Sc3ZrTi2Co6 (Cmmm) by DFT (PBEsol) => volume per atom 14.2 Å³ per atom
HfTiIr6 (Fm-3m) by MS-PBEl => volume per atom 14.6 Å³ per atom
Ti2Pd2GeSi (R3m), ε_biax = +2.4% in the (0001) plane by PET-OMat-S (machine-learned potential) => E(ε) − E(0) 15.89 meV/atom, average in-plane normal stress (+ tensile, − compressive) 5.820 GPa
γ′-gallium selenide, ε_biax = -1.5% in the (0001) plane by HSEsol => calculated minimum direct energy gap 2.031 eV; vs measured: unstrained GaSe (phase not stated): smallest direct gap = 2.0 eV (single crystal, 298 K, E0 reflection peak at zone centre, same for both polarizations)
Rb2NaAuO (P4/mmm), on the lattice of K2NaAuO by SCAN0 => calculated minimum direct energy gap 2.401 eV
CdHg2ZnTe2S2 (Cm) by rMS-RPBEl (remark: doubtful: it includes the strain energy of another functional's geometry) => mixing energy relative to CdHg2ZnTe4 and CdHg2ZnS4 in the Cm structure 52.32 meV/atom
K2MgGeSe4 (I-42m), +1.2% biaxial strain in the (110) plane by RS-DDH => calculated minimum direct energy gap 3.478 eV
GeAs2STe3 (R3m), cell parameters taken from GeSb2STe3 by r²SCAN+rVV10 (remark: without LO-TO splitting) => ω_max(Γ) 215 cm^-1
LiScAgAl (F-43m) by DFT (PBEsol) => incompressibility 82 GPa
NaLiZnPbSe4 (Pc) by PET-OMat-S (machine-learned potential) => formation enthalpy -0.68 eV per atom
yttrium orthovanadate (YVO4) (I41/amd) by HSE06 hybrid DFT => calculated minimum direct energy gap 4.442 eV; vs measured: band gap = 3.7 eV (phosphor host, Eu activated)
LaPtSbO6 (P312) by MACE-MPA-0 (machine-learned potential) (remark: without LO-TO splitting) => ω_max(Γ) 626 cm^-1
La3YO (Pm-3m), cell parameters taken from La3InO by r²SCAN+SOC (remark: doubtful) => electronic density of states near the Fermi level (within about 0.2 eV) 0.749 states/eV per atom
Rb3BiSe4 (I-43m) by DFT-LDA (remark: doubtful) => direction-averaged hole mass mh (harmonic mean) 1.544 mₑ
ScAgCuCd (F-43m), cell parameters taken from ScAgCuIn by HSE06 hybrid DFT (remark: without LO-TO splitting) => ω_max(Γ) 211 cm^-1
La2AlPtGe2 (Pc) by PET-OMAD-S (machine-learned potential) => volume per atom 22.7 Å³ per atom
Ba2ZnF6 (P-3m1), under uniaxial strain of -0.75% in the [0001] direction by DFT (PBEsol) => E(ε) − E(0) 0.207 meV/atom, uniaxial stress (tension positive) -0.624 GPa
Cd4SeTe3 (Amm2) by optB88-vdW (remark: doubtful: it includes the strain energy of another functional's geometry) => formation enthalpy -0.44 eV per atom
InAuO2 (P63/mmc) by r²SCAN+rVV10 => calculated minimum direct energy gap 1.392 eV
alpha-titanium, under uniaxial strain of +1% in the [11-20] direction by GFN1-xTB (tight binding) => volume per atom 18.4 Å³ per atom; vs measured: unstrained Ti (P63/mmc): volume = 17.64 Å³/atom (diffraction)
scandium phosphate (ScPO4) (P21/c) by DFT-LDA => volume per atom 9.0 Å³ per atom; vs measured: ScPO4 (I41/amd): volume = 10.50 Å³/atom (diffraction)
In4PAsSb2 (R3m), pressurized to 2 GPa by r²SCAN+rVV10+SOC => volume per atom 29.6 Å³ per atom
BaSiO3 (R-3m), -3% uniaxial strain along [1-100] by DFT (PBEsol) (remark: without LO-TO splitting) => ω_max(Γ) 805 cm^-1
GeSiN2O (Cc) by r2SCAN meta-GGA => mean distance d_avg of the 4 nearest atoms from the Ge site 1.810 angstrom